Task: estimate the LDA result for monoclinic GaInSc₄N₆ [C2/m] (remark: doubtful: it includes the strain energy of another functional's geometry).
Answer: enthalpy of formation -1.8 eV/atom

Q: What does HSE06 give for a sheet of CdNi2Br6 (+2% uniaxial strain in its plane, at right angles to a shortest lattice vector)?
A: The EA is 3.9 eV.

Task: estimate the PBE result for Ta3Mo2VC6 [Pm].
Answer: shortest C nearest-neighbour distance 2.054 Å and distance from C to its farthest first-shell neighbor 2.300 Å

Task: estimate the r²SCAN result for tetragonal HgP₄ [P4₁2₁2].
Answer: calculated minimum direct band gap 0.732 eV

Task: estimate the vdW-DF-C09 result for trigonal GaBP₂ [P3m1] (+2% [0001] uniaxial strain).
Answer: average volume per atom 16 A^3/atom

Task: estimate the PBE result for an ultrathin sheet of GeBiSbTe₄ (uniaxial ΔL/L0 = -1% along the in-plane direction orthogonal to a shortest lattice vector) (remark: doubtful).
Answer: ionization potential (IP) 5.2 eV

Q: What does PBEsol give for a sheet of ZrPtS4?
A: The mean nearest-neighbor separation is 2.436 Å, the thickness between the outermost atoms is 3.001 Å, the a-axis length is 3.584 Å, the b lattice parameter is 5.819 Å and the mean distance between the zirconium site and the 6 closest atoms is 2.547 Å.

Task: estimate the PBE result for orthorhombic Bi₂Sr₄PN [Amm2].
Answer: enthalpy of formation -0.7 eV/atom

Q: What does r²SCAN+rVV10 give for tetragonal sodium octafluoroprotactinate(V) [I4/mmm]?
A: The calculated band-gap energy is 5.0 eV.

Task: estimate the PBEsol result for GaAl3O6 [R3] (+5.4% shear strain between [11-20] and [0001]).
Answer: directionally averaged hole effective mass (harmonic mean) 1.832 m_0, total energy per atom referenced to zero strain 9.780 meV per atom and shearing stress 6.546 GPa

Q: What does HSE06 give for tetragonal MnBaSb₂ [I4/mmm] (+1.5% [110] uniaxial strain)?
A: The maximum spin magnetic moment on a single atom is 4.345 Bohr magnetons.
When MnBaSb2 (I4/mmm) is measured, the ordered moment is 3.95 μB (for Mn, at 4 K, by neutron diffraction, on a single crystal).

Task: estimate the PBEsol result for tetragonal CrRb₃F₆ [I4/mmm].
Answer: enthalpy of formation -2.7 eV/atom

Task: estimate the PET-OMat-S (machine-learned potential) result for ζ′-SnAu₅ (under biaxial strain of +0.75% in the (0001) plane).
Answer: average volume per atom 19 A^3/atom
Experiment gives unstrained SnAu5 (R32) a volume of 17.88 Å³/atom (diffraction).

Task: estimate the PBEsol result for rhombohedral Ti₂Si₃C₅ [R3m] (-0.8% [11̄00] uniaxial strain) (remark: doubtful).
Answer: directionally averaged hole effective mass (harmonic mean) 1.344 m_0

Q: What does vdW-DF-cx give for monoclinic FeBi₂ScO₆ [C2/m] (cell parameters taken from RuBi₂FeO₆)?
A: The calculated band-gap energy is 0.0 eV.

Task: estimate the PET-OMat-S (machine-learned potential) result for SnZr5N8 [F-43m] (remark: without LO-TO splitting).
Answer: highest phonon wavenumber at q = 0 (without LO–TO splitting) 737 1/cm

Q: What does vdW-DF give for Cs2AgYBr6 [I4/mmm]?
A: The calculated band-gap energy is 3.6 eV.

Q: What does PW91 give for orthorhombic Ti₂LaKO₆ [Amm2] (under biaxial strain of -0.5% in the (001) plane)?
A: The total energy per atom referenced to zero strain is 0.753 meV per atom and the average in-plane stress (σxx + σyy)/2 (tensile > 0) is -1.909 GPa.

Q: What does PBE give for rhombohedral RuAgOS [R3m]?
A: The magnetization M is 0.3 μB per atom.

Q: What does MEAM (force field) give for trigonal PdCo₂ [P3̄m1] (under biaxial strain of -1% in the (0001) plane)?
A: The average volume per atom is 12 A^3/atom.

Q: What does r²SCAN give for SnGe6Si [P3m1]?
A: The calculated band-gap energy is 0.0 eV.

Task: estimate the PBE result for monoclinic ScLuSi₂O₇ [C2].
Answer: me* 2.32 m_0

Task: estimate the PBE result for orthorhombic ordered Hf₀.₂₅Ti₀.₇₅O₂ [Immm] (remark: doubtful: it includes the strain energy of another functional's geometry).
Answer: enthalpy of formation -3.1 eV/atom

Q: What does PBEsol give for rhombohedral SnBi₂ZnO₆ [R3] (+1% [112̄0] uniaxial strain)?
A: The average volume per atom is 13 A^3/atom.